| Formula | Symmetry | Case | Theory | Volume per atom [Å3/atom] | measured |
|---|---|---|---|---|---|
| Si1 Sn1 | R-3m, no. 166 | - | PBEsol | 27 | - |
| Au3 In1 | Pm-3m, no. 221 | - | HISS | 18 | Au3 In1 (Pmmn): volume = 17.98 Å³/atom (diffraction) |
| Ag1 Cu4 Pt4 Ti1 | Pmmm, no. 47 | at 5 GPa | PET-OMat-S (machine-learned potential) | 14 | - |
| Ba2 C4 Ca1 O12 Sr1 | Pm, no. 6 | - | PBEsol | 14 | - |
| Co1 Ni1 Sn2 | P-3m1, no. 164 | - | HSE03+SOC | 17 | - |
| Ge4 Ni2 V1 Zr1 | P4mm, no. 99 | - | r2SCAN | 15 | - |
| roquesite (CuInS2) | - | - | PBEsol | 21 | volume = 21.20 Å³/atom (diffraction) |
| Ge1 Si3 | P-6m2, no. 187 | - | PET-MAD-S 1.6 (machine-learned potential) | 21 | - |
| Cd3 S1 Te4 Zn2 | Imm2, no. 44 | - | Stillinger-Weber (force field) | 30 | - |
| Ca2Ga3Al | Cm | - | HSE12 | 22 | - |
| Ag1 As1 Ba1 Se3 | P2_1/m, no. 11 | - | PBEsol | 25 | - |
| Ga1 N3 Sc2 | P3m1, no. 156 | - | HISS | 13 | - |
| Ga1 Ge1 K1 S4 | I-4, no. 82 | - | r2SCAN | 26 | - |
| Cd1 S3 Se1 Zn3 | R3m, no. 160 | - | PBEsol | 21 | - |
| spinel CdIn2O4 | Fd-3m | -1.2% biaxial strain in the (111) plane | r2SCAN | 14 | unstrained CdIn2O4 (Fd-3m): volume = 13.75 Å³/atom (diffraction) |
| Li1 S2 Y1 | P-3m1, no. 164 | - | WC | 20 | - |
| Pd3 S5 Se1 | R3, no. 146 | - | SCAN+rVV10 | 18 | - |
| tetragonal Nb4N3 | - | - | SG4 | 12 | - |
| Mg3Sr3As4P2 | P-62m | - | MACE-MPA-0 (machine-learned potential) | 25 | - |
| Ta4CoSi | I422 | -0.8% uniaxial strain along [110] | HSE03+SOC | 16 | - |
| Al3 As3 Ga2 N1 P1 | Cm, no. 8 | - | PBEsol | 19 | - |
| Al3 B1 N1 P3 | Cm, no. 8 | - | MACE-MPA-0 (machine-learned potential) | 16 | - |
| Au4 Mo1 Ru4 Ta3 | Imm2, no. 44 | - | r2SCAN | 16 | - |
| Mg3Cd5C4 | P-43m | - | HISS | 15 | - |